formula & symmetry & system & expt. & method & remark & theoretical E_gap [eV] \\
\hline
MgCd₅As₄ & #111 & - & - & HSE06 & - & 0.00 \\
GaAlN₂ & #156 & biaxially strained by +2% in the (0001) plane & - & PBEsol & - & 2.58 \\
WMoTe4 & - & sheet & - & PBE0@PBE & - & 2.21 \\
KLaZr₂O₆ & #121 & biaxially strained by +1.2% in the (001) plane & - & HSE06@PBE & - & 5.50 \\
CdPbSSe & #160 & keeping the MgPbSSe lattice & - & r2SCAN & - & 0.79 \\
half-Heusler titanium nickel tin & - & biaxially strained by +2.25% in the (001) plane & - & GW (G0W0@PBE) & - & 0.55 \\
NaInO2 & P3m1 & at 4 GPa & NaInO2 (R-3m) at ambient pressure: band gap = 3.9 eV (powder) & PBE & - & 0.00 \\
La2ScAlO6 & P4/mmm & - & - & PBE & - & 2.93 \\
BiSb3Se2Te4 & R3m & -4.5% biaxial strain in the (0001) plane & - & LDA & - & 0.00 \\
Pb₂HfTiO₆ & #123 & - & - & HSE06 & - & 2.85 \\
alane & #167 & biaxially strained by -2.4% in the (0001) plane & unstrained AlH3 (R-3c): optical gap = 3.72 eV (powder, UV-vis diffuse reflectance absorption edge) & PBE & doubtful & 2.33 \\
GeSi₃O₈ & #143 & +2.4% (0001) biaxial strain, out-of-plane dimension fixed & - & PBE0@PBE & - & 7.32 \\
Co₃Ni₂Cu₃Al₈ & #25 & - & - & PBEsol & - & 0.00 \\
ZrPtS₄ & #10 & - & - & PBEsol & - & 0.46 \\
Be₄Se₃S & #215 & -3% (111) biaxial strain, out-of-plane dimension fixed & - & HSE06@PBE & - & 3.20 \\
SnAlGe₂ & #25 & - & - & revPBE & - & 0.00 \\